Simulation summary

At the r2SCAN level, pyrochlore Lu2Ti2O7 shows a bulk modulus of 211 GPa.

At the r2SCAN+rVV10 level, triclinic Ag16Sn7RuTe8S16 [No. 1] shows a bulk modulus of 39 GPa.

At the r2SCAN level, La2Ir5B4 [Fmmm] shows a bulk modulus of 218 GPa.

According to r2SCAN, triclinic Lu4Zr3O12 [No. 2] has a bulk modulus of 176 GPa.

According to r2SCAN+U, monoclinic YVW2O8 [No. 13] has a bulk modulus of 177 GPa.

At the r2SCAN level, monoclinic Na2Zn2S3 [No. 14] shows a bulk modulus of 42 GPa.

According to r2SCAN+rVV10, monoclinic Cs2Ge2S5 [No. 15] has a bulk modulus of 16 GPa.

According to r2SCAN, rhombohedral ThSc2 [No. 166] has a bulk modulus of 54 GPa.

At the r2SCAN+rVV10 level, orthorhombic Pr5Ge2Te2 [No. 64] shows a bulk modulus of 52 GPa.

According to r2SCAN+rVV10, cubic La4Au2O [No. 227] has a bulk modulus of 69 GPa.

At the r2SCAN level, monoclinic KHC5O4S2 [No. 14] shows a bulk modulus of 13 GPa.

According to r2SCAN, tetragonal Nb3Ge2 [No. 127] has a bulk modulus of 187 GPa.

According to r2SCAN+rVV10, triclinic SrAs2S4 [No. 1] has a bulk modulus of 25 GPa.

At the r2SCAN level, Zn2GeAs4 [Pnma] shows a bulk modulus of 59 GPa.

At the r2SCAN level, monoclinic YCuTe2 [No. 10] shows a bulk modulus of 47 GPa.

At the r2SCAN level, DyMn2O6 [P-31m] shows a bulk modulus of 176 GPa.

According to r2SCAN, tetragonal PrMnSi [No. 129] has a bulk modulus of 73 GPa.

According to r2SCAN+rVV10, orthorhombic Zn2GeO4 [No. 62] has a bulk modulus of 60 GPa. In the lab, Zn2GeO4 (R-3) shows a bulk modulus of 117.8 GPa (powder, 295 K, synchrotron X-ray diffraction in a diamond anvil cell).

According to r2SCAN+rVV10, orthorhombic CsDyCdTe3 [No. 63] has a bulk modulus of 22 GPa.

According to r2SCAN, Ta4NbC4 [I4/m] has a bulk modulus of 282 GPa.

At the r2SCAN+rVV10 level, tetragonal La16TiPd15Sb32 [No. 121] shows a bulk modulus of 72 GPa.

According to r2SCAN, DyMnOs [Imma] has a bulk modulus of 136 GPa.

At the r2SCAN level, tetragonal SrTi2As2O [No. 123] shows a bulk modulus of 77 GPa.

According to r2SCAN+U, ZnCoFe4O8 [F-43m] has a bulk modulus of 184 GPa.

According to r2SCAN+rVV10, CaFe2O4-type BaLa2O4 has a bulk modulus of 84 GPa.

According to r2SCAN+rVV10, tetragonal Mg2Ag6Ga [No. 136] has a bulk modulus of 94 GPa.

According to r2SCAN, tetragonal Ba3O2 [No. 109] has a bulk modulus of 19 GPa.

At the r2SCAN level, tetragonal Sr7Bi3O2 [No. 139] shows a bulk modulus of 37 GPa.

According to r2SCAN, triclinic LiAg4In3 [No. 2] has a bulk modulus of 70 GPa.

According to r2SCAN, triclinic MgVO3 [No. 2] has a bulk modulus of 175 GPa.

At the r2SCAN+D4 level, hexagonal TbHg2 [No. 191] shows a bulk modulus of 77 GPa.

At the r2SCAN level, tetragonal Ta4Os [No. 87] shows a bulk modulus of 242 GPa.